Calculated properties

r2SCAN+U run on MnNbF6 (space group #225) finished: theoretical smallest direct band-gap energy Eg,dir = 0.69 eV
HSE06 hybrid DFT run on NaBaSbS3 (space group P21/c) finished: theoretical smallest direct band-gap energy Eg,dir = 2.74 eV, bandgap calculated with spin–orbit coupling (SOC) = 2.68 eV, theoretical smallest direct gap including spin–orbit coupling (SOC) = 2.68 eV
r2SCAN meta-GGA run on SrNbO2N (space group Ima2) finished: theoretical smallest direct band-gap energy Eg,dir = 0.89 eV; vs lab value: SrNbO2N (perovskite, I4/mcm): band gap = 1.8 eV (powder, UV-vis diffuse reflectance spectroscopy)
HSE06 hybrid DFT run on Ruddlesden–Popper Ba3Zr2O7 finished: theoretical smallest direct band-gap energy Eg,dir = 4.85 eV, bandgap calculated with spin–orbit coupling (SOC) = 4.69 eV
r2SCAN meta-GGA run on NaTlTeF6 (space group P-31c) finished: theoretical smallest direct band-gap energy Eg,dir = 4.04 eV, bandgap calculated with spin–orbit coupling (SOC) = 3.75 eV
r2SCAN+rVV10 run on K4AtBr3 (space group #65) finished: theoretical smallest direct band-gap energy Eg,dir = 3.97 eV, bandgap calculated with spin–orbit coupling (SOC) = 3.33 eV, theoretical smallest direct gap including spin–orbit coupling (SOC) = 3.33 eV
HSE06 hybrid DFT run on ordered Ba1.5Ca0.5PBr (space group #8) finished: theoretical smallest direct band-gap energy Eg,dir = 2.00 eV, bandgap calculated with spin–orbit coupling (SOC) = 1.95 eV
HSE06 hybrid DFT run on Ba2LaCo2TaO8 (space group #10) finished: theoretical smallest direct band-gap energy Eg,dir = 1.98 eV, bandgap calculated with spin–orbit coupling (SOC) = 1.54 eV
HSE06 hybrid DFT run on K3NaTl2Br6 (space group C2/m) finished: theoretical smallest direct band-gap energy Eg,dir = 4.43 eV, bandgap calculated with spin–orbit coupling (SOC) = 4.16 eV, theoretical smallest direct gap including spin–orbit coupling (SOC) = 4.22 eV
HSE06 hybrid DFT run on NH4NiGa2(PO4)3·2H2O (space group C2/c) finished: theoretical smallest direct band-gap energy Eg,dir = 6.04 eV
HSE06 hybrid DFT run on La(SeO3)Cl (space group Pnma) finished: theoretical smallest direct band-gap energy Eg,dir = 6.13 eV, bandgap calculated with spin–orbit coupling (SOC) = 6.07 eV
HSE06 hybrid DFT run on KSrUBr6 (space group P-31c) finished: theoretical smallest direct band-gap energy Eg,dir = 3.28 eV